Simulation summary

LDA gives Co2Cu2Al (I4/mmm) a DOS near EF (about ±0.2 eV) of 1.111 states/eV per atom, a spin polarization near the Fermi level of -55.23 % and a largest local spin magnetic moment μ_spin of 0.517 μ_B.

r2SCAN predicts that Al3Ru2 (P-3m1) has a frequency of the lowest Γ-point optical mode (negative values denote imaginary frequencies) of 151.6 1/cm.

HSE06 predicts that Mg2ZnO3 (P-6m2) (+2% (0001) biaxial strain, out-of-plane dimension fixed) has a calculated lowest direct bandgap of 4.084 eV.

As measured, PbO (P4/nmm) has a smallest direct gap of 2.84 eV (300 K, optical absorption). LDA predicts that PbO (Pnma) has a calculated lowest direct bandgap of 1.786 eV.

PET-OMAD-S (machine-learned potential) predicts that Na2AlGaSe4 (I-4) has a Hill shear modulus of 10.18 GPa, a Young's modulus (Voigt–Reuss–Hill average) of 27.31 GPa, a max. Γ phonon freq. (computed cell) of 363.5 1/cm, a Poisson's ratio (Hill) of 0.341, a vL (polycrystal) of 3.393 km/s and a polycrystalline transverse sound velocity of 1.665 km/s.

MACE-MPA-0 (machine-learned potential) gives MgZnZr2Rh2 (Imma) a polycrystalline transverse sound velocity of 2.509 km/s and a Debye temperature derived from elastic moduli of 322.2 K.

r2SCAN gives Ta4AlGe (I422) a mean atomic volume of 17 Å^3/atom.

PET-MAD-S 1.6 (machine-learned potential) gives FrBiN2 (Fd-3m) a Hill shear modulus of 11.13 GPa, a Young's modulus (Voigt–Reuss–Hill average) of 30.93 GPa, a single-crystal elastic constant C11 of 49.17 GPa, a single-crystal elastic constant C12 of 45.28 GPa, a single-crystal elastic constant C44 of 28.44 GPa and a Poisson's ratio (Hill) of 0.389.

In experiments on unstrained WSnO4 (β, P213), the band gap is 2.7 eV (approximate). r2SCAN gives WSnO4 (Pnna) ((100) biaxial strain, ε = +1.5%) (remark: doubtful: two programs disagree under PBEsol) a calculated lowest direct bandgap of 1.649 eV.

PET-OMAD-S (machine-learned potential) gives TaPt (Cmcm) ((010) biaxial strain, ε = +1.5%) (remark: without LO-TO splitting) a top zone-centre optical mode of 177 1/cm.

mBJ predicts that ScInN2 (I41/amd) (at p = 5 GPa) has a calculated lowest direct bandgap of 2.855 eV.

MEAM (force field) gives TiAl3-type VPt3 ((100) biaxial strain, ε = +1%) a frequency of the lowest Γ-point optical mode (negative values denote imaginary frequencies) of 122.6 1/cm.

SevenNet-l3i5 (machine-learned potential) predicts that Rb2TeBr3Cl3 (Cm) has a mean atomic volume of 36 Å^3/atom.

r2SCAN predicts that KAgO2 (C2/c) (+1.5% (001) biaxial strain, out-of-plane dimension fixed) has a total (electronic + ionic) dielectric constant of 6.

r2SCAN gives Al2NP (P3m1) (-0.8% biaxial strain in the (11-20) plane) (remark: without LO-TO splitting) a top zone-centre optical mode of 678 1/cm.

SevenNet-l3i5 (machine-learned potential) predicts that Re2CoGa (F-43m) (remark: without LO-TO splitting) has a top zone-centre optical mode of 179 1/cm.

EV93 predicts that HgCd2S2Se (I-4m2) has a CBM effective mass of 0.11 m_0.

AM05 predicts that Pb3CdS4 (C2/m) (remark: doubtful: it includes the strain energy of another functional's geometry) has a heat of formation of -0.5 eV atom⁻¹.

HSE06 gives La2B (R-3m) a calculated energy band gap of 0.0 eV.

HSE06 gives Hg3ZnSeTe3 (Pmm2) (+2.4% (001) biaxial strain, out-of-plane dimension fixed) a calculated lowest direct bandgap of 0.197 eV.

LDA gives dehydroxylated pyrophyllite (Al2Si4O11) (P-1) a calculated lowest direct bandgap of 4.191 eV.

In experiments on Zn2GeO4 (R-3), the band gap is 4.9 eV (300 K). HSE06 predicts that Zn2GeO4 (Imma) (remark: doubtful: two programs disagree under PBEsol) has a calculated energy band gap of 3.0 eV.

Experimentally, Ru2Ge3 (P-4c2) has a band gap of 0.34 eV (tetragonal high-temperature phase, high-temperature phase, gap derived from resistivity, resistivity vs temperature). N12-SX predicts that high-temperature Ru2Ge3 has a calculated lowest direct bandgap of 1.018 eV.

MACE-MPA-0 (machine-learned potential) gives Nb2Fe (P-3m1) a mean atomic volume of 16 Å^3/atom.